Simulation summary

Task: estimate the GGA-PBE result for the (100) surface of LiNO2 in Imm2 (9.9 Å film).
Answer: E_surf 0.03 J m⁻²

Task: estimate the HSE06 hybrid DFT result for a neutral Cl vacancy defect in B1 LiCl (supercell size: 32 atoms).
Answer: calculated width of the largest electronic gap close to EF 4.646 eV, calculated E_gap (HOMO-LUMO) 1.617 eV, M_tot per cell 1 Bohr magnetons and largest single-site spin moment (m_max) 0.018 Bohr magnetons
Measurements on undoped LiCl (Fm-3m) find a band gap of 9.5 eV (approximate, exciton absorption not clearly separated, optical absorption).

Q: What does WC give for rhombohedral TiBiRu2O6 in R3, #146?
A: The calculated energy band gap is 0.00 eV.

Task: estimate the MACE-MPA-0+D3(BJ) (machine-learned potential) result for rhombohedral Ca2TiSnO6 in R3, #146.
Answer: VRH shear modulus G 57.79 GPa, VRH-averaged elastic modulus E 151.7 GPa, Γ-point frequency of the computational cell's topmost phonon branch 643.2 cm^-1, mixing enthalpy with respect to R-3 CaTiO3 and R-3 CaSnO3 29.58 meV atom⁻¹, VRH Poisson's ratio 0.313 and aggregate compressional wave velocity VP 6.932 km s⁻¹

Task: estimate the TPSS result for a sheet of GeSSe in P3m1 (4 layers) (remark: doubtful).
Answer: ionization potential 6.00 eV

Task: estimate the GGA-PBE result for the (001) surface of Ta in Im-3m (21.3 Å film).
Answer: WF 3.83 eV
Measurements on it find a work function of 4.15 eV (single crystal, (001) face).

Task: estimate the optB88-vdW result for MoGeSi in Cmcm (remark: doubtful).
Answer: DOS near EF (about ±0.2 eV) 0.142 states/eV per atom

Task: estimate the PET-OMAD-S (machine-learned potential) result for monoclinic Sn3Si2GeC6 in Cm, #8.
Answer: formation energy 0.48 eV/atom

Task: estimate the GGA-PBE result for tetragonal Pt2GeSi in P4mm, #99 (remark: doubtful: it includes the strain energy of another functional's geometry).
Answer: formation energy -0.46 eV/atom

Task: estimate the r2SCAN meta-GGA result for a vanadium substitutional on Ti (10-fold site) in rhombohedral Ti2Pt2GeSi in R3m, #160 (biaxially strained by -0.8% in the (0001) plane ({111} in cubic notation), substituted fraction 1/8).
Answer: M_tot per cell 1 Bohr magnetons and largest single-site spin moment (m_max) 1.486 Bohr magnetons

Task: estimate the GGA-PBE result for a (010)-oriented surface of monoclinic Ca4PAsI2 in C2/m, #12 (4.4 Å slab).
Answer: average nearest-neighbor distance 2.837 Å, slab thickness d between the centres of the outermost atoms 2.677 Å and minimum nearest-neighbour distance 2.697 Å

Task: estimate the GGA-PBEsol result for a neutral In vacancy defect in tetragonal Cu2InGaTe4 in I-4, #82 (supercell size: 32 atoms).
Answer: calculated width of the largest electronic gap close to EF 0.260 eV and calculated E_gap (HOMO-LUMO) 0.000 eV
In experiments on Cu2InGaTe4 (alloy, I-42d), the band gap is 1.27 eV (film, optical absorption).

Q: What does GGA-PBEsol give for a neutral Si vacancy defect (next to 2 Ge and 2 Si) in monoclinic SiGe in Cm, #8 (supercell of 30 atoms, under germanium-rich conditions)?
A: The E_form is 3.05 eV.

Q: What does GGA-PBE give for a (11-20)-oriented surface of NiAs-type PtSb (8.5 Å slab)?
A: The DOS near EF (about ±0.2 eV) is 0.435 states/eV per atom.

Q: What does GGA-PBEsol give for a (100)-oriented surface of orthorhombic Fe3NiP2 in Pmn21, #31 (3.5 Å slab)?
A: The WF is 4.68 eV.

Q: What does r2SCAN meta-GGA give for tetragonal SnPbS2 in P4/mmm, #123?
A: The calculated E_gap (HOMO-LUMO) is 0.059 eV.

Task: estimate the r2SCAN meta-GGA result for a (110) thin film of FeAl (around 8 angstroms thick, outermost aluminum swapped out for cobalt) (remark: doubtful).
Answer: WF 5.00 eV

Task: estimate the GGA-PBEsol result for a (110) thin film of PtNiZn2 (~9 Å slab cut parallel to {101} of the tetragonal parent structure, with Pd occupying the outermost Ni sites).
Answer: average nearest-neighbor distance 2.556 Å, thickness t measured between outermost atomic centres 6.857 Å and shortest interatomic distance between a substituted site and the remainder of the film 2.549 Å

Q: What does GGA-PBEsol give for a (111)-oriented surface of cubic Nb in Im-3m, #229 (7.6 Å slab)?
A: The E_surf is 2.65 J m⁻².
When Nb (Im-3m) is measured, the mean surface energy is 2.1 J/m² (high temperature, near melting point).

Task: estimate the PET-OMat-S (machine-learned potential) result for orthorhombic RuNiCu2Al4 in Cmmm, #65.
Answer: incompressibility 150 GPa

Task: estimate the PET-OMAD-S (machine-learned potential) result for a (11-20)-oriented surface of trigonal InGa2ScN4 in P3m1, #156 (5.0 Å slab).
Answer: E_surf 1.51 J m⁻²

Task: estimate the r2SCAN meta-GGA result for tetragonal HfZrTiGeO8 in I-4, #82.
Answer: calculated energy band gap 3.65 eV

Q: What does HSE06@PBE give for a neutral Se vacancy defect in a sheet of GaSe (supercell size: 36 atoms) (remark: doubtful: differences from other cells or methods may come from unequal k-meshes, smearings or other settings)?
A: The ionization potential is 5.68 eV.

Q: What does PW91 give for a Ga substitutional on Mg (site 1 of 2) in rhombohedral Mg2SnGeO6 in R3, #146 (1-in-8 replacement)?
A: The calculated width of the largest electronic gap close to EF is 2.215 eV and the calculated E_gap (HOMO-LUMO) is 0.000 eV.